According to DFT-PBEsol, CrAgSe4 (P2/m) has an average volume per atom of 21.1 Å³ per atom.
According to DFT (LDA), In2TeSeH2 (P-6m2, no. 187) has an average volume per atom of 17.0 Å³ per atom.
According to PET-OMat-S (machine-learned potential), Cu3Ag (Cmmm, no. 65) has an average volume per atom of 13.4 Å³ per atom.
According to PET-OMat-S (machine-learned potential), CoAuBi3 (P2_1/m, no. 11) (+1% isotropic strain within the (001) plane) has an average volume per atom of 25.6 Å³ per atom.
At the DFT-HSE06 level, NbVCl6 (I4/mmm) (remark: not the ground state) shows an average volume per atom of 29.3 Å³ per atom.
According to DFT-PBEsol, SrMgAg2Zn2 (P-3m1, no. 164) has an average volume per atom of 21.0 Å³ per atom.
At the HSE12 level, Nb2WTiSi4 (Pmm2) shows an average volume per atom of 15.1 Å³ per atom.
Experimentally, InVO4 (Cmcm) has a volume of 13.53 Å³/atom (diffraction). At the DFT (LDA) level, InVO4 (Cmcm) shows an average volume per atom of 13.0 Å³ per atom.
At the TM level, MoPd4 (R-3m, no. 166) (-1.5% isotropic strain within the (0001) plane) shows an average volume per atom of 14.5 Å³ per atom.
At the BEEF-vdW level, ScZn2 (Fd-3m, no. 227) shows an average volume per atom of 17.3 Å³ per atom.
According to DFT-PBEsol, VPdNi2Ge2 (P4mm, no. 99) has an average volume per atom of 13.1 Å³ per atom.
At the DFT (LDA) level, MgThI6 (P-31m, no. 162) shows an average volume per atom of 39.3 Å³ per atom.
According to WC, Rb3RhH6 (Fm-3m, no. 225) has an average volume per atom of 16.0 Å³ per atom.
Experimentally, unstrained PtSn2 (Fm-3m) has a volume of 22.25 Å³/atom (diffraction). According to DFT-HSE06, fluorite-type PtSn2 (-1% isotropic strain within the (111) plane) has an average volume per atom of 22.3 Å³ per atom.
According to PET-OMat-S (machine-learned potential), Mg2PtPd (P4/mmm, no. 123) has an average volume per atom of 16.0 Å³ per atom.
According to PET-OMAD-S (machine-learned potential), CsBiS2 (R3m, no. 160) has an average volume per atom of 29.6 Å³ per atom.
At the vdW-DF-C09 level, W4S6TeSe (Cm, no. 8) shows an average volume per atom of 19.0 Å³ per atom.
At the PET-OMat-S+D3(BJ) (machine-learned potential) level, TeSe2 (C2, no. 5) (at p = 8 GPa) shows an average volume per atom of 22.5 Å³ per atom.
At the PET-OMAD-S (machine-learned potential) level, ZnZrF6 (R-3, no. 148) (uniaxial [0001] strain of +1.6%) shows an average volume per atom of 16.3 Å³ per atom.
At the PET-MAD-S 1.6 (machine-learned potential) level, V2Ru3Zn (P4/mmm, no. 123) shows an average volume per atom of 13.5 Å³ per atom.
According to r²SCAN+rVV10, ordered Ge0.625Si0.375 (Cm, no. 8) has an average volume per atom of 21.5 Å³ per atom.
According to r²SCAN+SOC, TiLiB (Cmcm) has an average volume per atom of 13.4 Å³ per atom.
According to MACE-MPA-0 (machine-learned potential), LaPdInGa2 (F222, no. 22) has an average volume per atom of 21.4 Å³ per atom.
According to MS2, Y3CuAl3Sn2 (P-62m, no. 189) has an average volume per atom of 21.6 Å³ per atom.
According to r²SCAN+D3(BJ)-ATM, Li2ZrCl6 (R-3, no. 148) has an average volume per atom of 22.6 Å³ per atom.
According to DFT (LDA), BaCa2Si6 (R-3, no. 148) has an average volume per atom of 21.7 Å³ per atom.
At the mBEEF level, LiPd2H (Fd-3m, no. 227) shows an average volume per atom of 14.7 Å³ per atom.
At the DFT (LDA) level, CaYZn2 (Fm-3m, no. 225) shows an average volume per atom of 21.4 Å³ per atom.
According to DFT-HSE06, K2PdClBr3 (Amm2, no. 38) has an average volume per atom of 34.0 Å³ per atom.
At the vdW-DF-C09 level, ordered YSb0.5As0.5 (P4/mmm, no. 123) shows an average volume per atom of 26.4 Å³ per atom.
When unstrained BaSi2 (P-3m1) is measured, the volume is 25.20 Å³/atom (diffraction). According to DFT-r2SCAN, trigonal BaSi2 (-0.75% isotropic strain within the (0001) plane) has an average volume per atom of 25.3 Å³ per atom.
When unstrained PtS (P42/mmc) is measured, the volume is 18.36 Å³/atom (diffraction). According to PET-MAD-S 1.6 (machine-learned potential), PtS (P4_2/m, no. 84) (uniaxial [110] strain of -3%) has an average volume per atom of 17.0 Å³ per atom.